{"formula": "chalcopyrite copper thiogallate", "case": "at the r²SCAN equilibrium geometry", "xc": "r²SCAN with independent particles and r²SCAN's gap", "electronic permittivity": 7.65, "experiment": "electronic permittivity = 6.15 (298 K)"}
{"formula": "CsCl-type thallium monoiodide", "sg": "No. 221", "xc": "RPBE", "remark": "negative for an imaginary frequency, so the structure is unstable in this method; without LO-TO splitting", "highest zone-center phonon frequency [cm⁻¹]": -25, "experiment": "zone-centre TO phonon = 52 cm⁻¹ (CsCl type)"}
{"formula": "CsCl-type ScAu", "xc": "vdW-DF-cx", "formation energy [eV per atom]": -0.84, "experiment": "formation enthalpy = -152 kJ/mol"}
{"formula": "InCl3", "sg": "C2/m", "xc": "vdW-DF3-opt2", "volume [Å³ per atom]": 26.3}
{"formula": "CdCl2-type NiI2", "sg": "R-3m", "xc": "PBE0", "calculated band gap [eV]": 3.17, "experiment": "band gap = 1.7 eV (charge-transfer gap)"}
{"formula": "γ-bismuth tungsten oxide", "case": "at the r²SCAN equilibrium geometry", "xc": "r²SCANh", "calculated band gap [eV]": 3.26}
{"formula": "GaBr3", "sg": "P21/c", "xc": "LAK", "formation energy [eV per atom]": -0.95, "experiment": "GaBr3 (phase not stated): formation enthalpy = -386.6 kJ/mol (298 K)"}
{"formula": "Ba2V2Te2O11", "sg": "No. 11", "xc": "optB88-vdW", "formation energy [eV per atom]": -2.39}
{"formula": "scandium orthoaluminate perovskite", "sg": "No. 62", "xc": "vdW-DF2", "formation energy [eV per atom]": -3.59}
{"formula": "orthorhombic praseodymium scandium oxide", "xc": "DFT-PBEsol", "formation energy [eV per atom]": -3.53}
{"formula": "CsYZnSe3", "sg": "No. 63", "xc": "BEEF-vdW", "volume [Å³ per atom]": 31.8, "experiment": "volume = 29.82 Å³/atom (153 K, diffraction)"}
{"formula": "B1 cerium(III) nitride", "xc": "AM05", "formation energy [eV per atom]": -1.46, "experiment": "formation enthalpy = -326 kJ/mol (rock salt)"}
{"formula": "SrMgSnSe4", "sg": "No. 43", "xc": "r²SCAN+rVV10, corrected for spin-orbit coupling", "formation energy [eV per atom]": -1.29}
{"formula": "Tl2CdSnSe4", "sg": "No. 121", "case": "at the r2SCAN+rVV10 geometry", "xc": "G0W0 from r²SCAN", "calculated least direct gap [eV]": 1.58, "experiment": "band gap = 1.32 eV (300 K, optical absorption)"}
{"formula": "chalcopyrite silver indium ditelluride", "xc": "vdW-DF3-opt2", "lattice constant a [Å]": 6.494, "lattice constant c [Å]": 12.870, "experiment": "a = 6.467, c = 12.633 Å (diffraction)"}
{"formula": "corundum-type chromium sesquioxide", "xc": "DFT (LDA)", "remark": "the highest polar mode's", "TO phonon at Γ [cm⁻¹]": 669}
{"formula": "EuCd2P2", "sg": "No. 164", "xc": "DFT-r2SCAN", "cohesive energy [eV per atom]": 2.99}
{"formula": "LuCo3", "sg": "No. 166", "xc": "DFT-PBEsol", "net magnetic moment [μB per atom]": 0.89}
{"formula": "hexagonal yttrium manganate", "sg": "No. 185", "xc": "r²SCAN+rVV10", "spin moment of Mn [μB]": 3.16, "experiment": "ordered moment = 3.5 μB (hexagonal YMnO3 type, for Mn, neutron diffraction)"}
{"formula": "δ-molybdenum mononitride", "sg": "No. 186", "xc": "SCAN", "lattice constant a [Å]": 5.720, "lattice constant c [Å]": 5.641, "experiment": "a = 5.725, c = 5.608 Å (hexagonal, superstructure cell with doubled axes)"}
{"formula": "β-Ti3Au", "xc": "PET-OMATPES (a learned potential that was trained on r²SCAN), at its own relaxed structure and not DFT's", "volume [Å³ per atom]": 16.4, "experiment": "volume = 16.54 Å³/atom (diffraction)"}
{"formula": "tantalum(V) chloride", "sg": "No. 12", "xc": "r²SCAN, corrected for spin-orbit coupling", "calculated least direct gap [eV]": 3.05}
{"formula": "marcasite-type ruthenium diphosphide", "sg": "No. 58", "case": "at the r²SCAN equilibrium geometry", "xc": "PBE0", "calculated band gap [eV]": 1.70, "experiment": "band gap = 0.8 eV (298 K, handbook value)"}
{"formula": "potassium metasilicate", "sg": "No. 14", "xc": "DFT-r2SCAN", "formation energy [eV per atom]": -2.53, "experiment": "K2SiO3 (phase not stated): formation enthalpy = -1545.1 kJ/mol (298 K)"}